Simulation summary

Formula, Space group, System, Functional, Remark, Result, measured
PbGeP₂, "I4̄2d, no. 122", -, HSE06, -, formation energy 0.11 eV/atom, -
Ta₃Au, "P4/mmm, no. 123", -, OFR2, -, mean atomic volume 17.5 A^3/atom, Ta3Au (Pm-3n): volume = 17.78 Å³/atom (diffraction)
BaMgAg₂V₂O₈, "P3̄, no. 147", "ε_[11̄00] = +2.25%, uniaxial", HSE06, -, c 7.217 Å; volumetric mass density 5.226 g cm⁻³; average distance from each atom to its closest neighbor 1.902 Å; d_min(V–first shell) 1.661 Å; distance from V to its farthest first-shell neighbor 1.724 Å; average transverse strain -0.766 %, -
TaNb2S2Se4, P3m1, -, rev-vdW-DF2, doubtful: it includes the strain energy of another functional's geometry, formation energy -0.95 eV/atom, -